Crystal & Symmetry & Theory & Result & measured \\
\hline
KNiO$_2$ & Pna2$_1$, no. 33 & r2SCAN+U & computed least direct gap 1.82 eV & - \\
rhombohedral AsBa$_2$Br & R$\bar{3}$m & HSE & computed least direct gap 1.78 eV & - \\
LiTlMoO$_4$ & P6$_3$, no. 173 & HSE & computed least direct gap 5.07 eV & - \\
LiLuO$_2$ & R$\bar{3}$m, no. 166 & HSE & computed least direct gap 6.38 eV & - \\
SrTiN$_2$ & P4/nmm, no. 129 & HSE & computed least direct gap 1.96 eV & band gap 1.63 eV (polycrystal, optical absorption edge) \\
Ga$_2$HfSe$_4$ & P3m1, no. 156 & HSE & computed least direct gap 2.10 eV & - \\
MgSO$_3$·5H$_2$O & P1, no. 1 & r2SCAN+rVV10 & computed least direct gap 5.71 eV & - \\
HfSeS & Pnma, no. 62 & GGA-PBE & computed least direct gap 0.86 eV & - \\
BaSiOS2 & P212121 & HSE & computed least direct gap 4.74 eV & - \\
rock-salt potassium bromide & Fm$\bar{3}$m, no. 225 & r2SCAN+rVV10 & computed least direct gap 5.05 eV & band gap 7.5 eV (NaCl structure, approximate value) \\
Tl$_2$TiBr$_6$ & P2$_1$/c, no. 14 & HSE & computed least direct gap 2.37 eV & - \\
Cd$_3$ZnTe$_2$Se$_2$ & P2$_1$, no. 4 & HSE & computed least direct gap 1.65 eV & - \\
Pb$_4$SnSe$_5$ & R$\bar{3}$m, no. 166 & HSE & computed least direct gap 0.47 eV & - \\
Cs$_3$Ba$_6$Ge$_2$Cl$_7$ & P$\bar{3}$1m, no. 162 & HSE & computed least direct gap 0.72 eV & - \\
K$_3$SnSb$_3$ & Cm, no. 8 & HSE & computed least direct gap 0.19 eV & - \\
double perovskite La$_2$MgZrO$_6$ & - & HSE & computed least direct gap 5.98 eV; density 6.16 g/cm³; energy above competing phases 17 meV/atom & - \\